In experiments on Zn2P2S6 (C2/m), the density is 3.18 g/cm³ (monoclinic). Calculations on zinc hexathiohypodiphosphate (Zn2P2S6) in C2/m with r2SCAN+rVV10 yield a crystallographic density Dx of 3.24 g/cm3, an energy relative to the most stable decomposition products of -2 meV per atom and a cohesive energy per atom of 3.41 eV per atom.
Calculations on YMgPS in P3m1 with r2SCAN meta-GGA yield an E_form of -1.68 eV per atom.
With HSE06 hybrid DFT, we obtain for YSBr in Pmmn a computed bandgap of 3.85 eV.
Calculations on KAgBr2 in R-3m with r2SCAN meta-GGA yield a clamped-ion dielectric permittivity ε(∞) of 3.39, a lowest optical phonon frequency of 62 cm^-1, a frequency of the highest optical mode at the Γ point (LO–TO splitting included) of 172 cm^-1 and an Ag vibrational wavenumber (in phase with its own images) of 60 cm^-1.
With r2SCAN+D4, we obtain for Mo2PoO8 in P-3m1 a magnetization M of 0.00 μ_B/atom.
With r2SCAN meta-GGA, we obtain for Sr2PbSe3 in P-3m1 an ion-clamped dielectric constant (r²SCAN) of 6.40.
With r2SCAN, of the electrons alone, at long wavelengths, we obtain for Mg9Se8I2 in P-3m1 a birefringence of 0.057 and an index of refraction of 2.329.
With r2SCAN, for the best-conducting or the mean polarisation, we obtain for CaPd2Tl in Fm-3m a first plasmon energy Ep (best-conducting or mean polarisation) of 10.36 eV.
As measured, Cu2GeS3 (Cc) has a formation enthalpy of -213.7 kJ/mol (298 K, EMF with Cu4RbCl3I2 solid electrolyte). Calculations on Cu2GeS3 in Imm2 with HSE06 hybrid DFT yield an E_form of -0.43 eV per atom.
Calculations on LaPaO4 in R-3m with r2SCAN meta-GGA yield a volume of 14.2 Å³/atom.
With r2SCAN+rVV10, we obtain for RbTlO in C2/m an E_form of -1.11 eV per atom.
With r2SCAN meta-GGA, we obtain for Sr3O(O2)2 in C2/m an energy relative to the most stable decomposition products of 31 meV per atom.
With r2SCAN meta-GGA, we obtain for MgZn12 in P6/mmm a magnetization M of 0.00 μ_B/atom.
With r2SCAN meta-GGA, we obtain for zirconyl sulphate (ZrO(SO4)) in C2/c a magnetization M of 0.00 μ_B/atom.
With HSE06 hybrid DFT, we obtain for α-NaTiO(PO4) a computed smallest valence-to-conduction band separation at the same k-point of 4.92 eV.
With r2SCAN meta-GGA, we obtain for BaVO3F in Pnma a magnetization M of 0.00 μ_B/atom.
Calculations on Cs2PtH6 in Fm-3m with r2SCAN+rVV10 yield a volume of 19.4 Å³/atom.
With r2SCAN+rVV10, we obtain for YZrSb in I4/mmm (remark: the magnetic order is undecided) a magnetization M of 0.10 μ_B/atom.
Calculations on Ba2HfSbO6 in R3m (gap: G0W0) with the Bethe-Salpeter equation (on r2SCAN's bands, from G0W0's gap) yield a computed optical gap (first bright exciton, based on the G₀W₀ band gap) of 3.41 eV.
With linear response in PBEsol, we obtain for PdTeSe in P213 a λep of 0.72.
Calculations on NiAs-type PtSb with phonons alone in r2SCAN, at 300 K yield a r2SCAN electron mean free path at 300 K of 6.6 nm.
With HSE06 hybrid DFT, we obtain for Lu2SiCl2 in R-3m a computed bandgap of 0.19 eV.
With r2SCAN meta-GGA, we obtain for FrUTaO6 in P2/c a shear modulus of 62 GPa and a Young modulus of 153 GPa.
With vdW-DF3-opt2, we obtain for SrAgBr in P4/nmm a magnetization M of 0.00 μ_B/atom.
As measured, NbOCl3 (P42/mnm) has a density of 3.05 g/cm³. Calculations on niobium oxide trichloride (NbOCl3) in Pna21 with r2SCAN meta-GGA yield a crystallographic density Dx of 2.85 g/cm3, an energy relative to the most stable decomposition products of 45 meV per atom and a cohesive energy per atom of 4.52 eV per atom.
Calculations on LaTc2Si2B in P4/mmm with r2SCAN meta-GGA yield a crystallographic density Dx of 6.89 g/cm3, an energy relative to the most stable decomposition products of -57 meV per atom, a cohesive energy per atom of 6.01 eV per atom and a N(EF) of 0.30 per eV per atom.
When CaCl2 (Pnnm) is measured, the formation enthalpy is -190 kcal/mol, or -2.746 eV/atom. With HSE06 hybrid DFT, we obtain for hydrophilite (calcium dichloride) an E_form of -2.58 eV per atom.
With HSE06 hybrid DFT, we obtain for MgInBr3 in Cmcm a computed smallest valence-to-conduction band separation at the same k-point of 3.64 eV.
Calculations on HgCdV4O12 in P-1 with r2SCAN meta-GGA yield an E_form of -2.17 eV per atom.
With r2SCAN+rVV10, we obtain for PdSn2S2 in R-3 a magnetization M of 0.00 μ_B/atom.
Calculations on KAcO2 in P63/mmc with DFT (PBEsol) yield a static k value of 17.0.
With r2SCAN+rVV10, we obtain for La4Zn3As8 in P-42m a crystallographic density Dx of 6.58 g/cm3, an energy relative to the most stable decomposition products of 21 meV per atom, a cohesive energy per atom of 4.17 eV per atom and a N(EF) of 0.16 per eV per atom.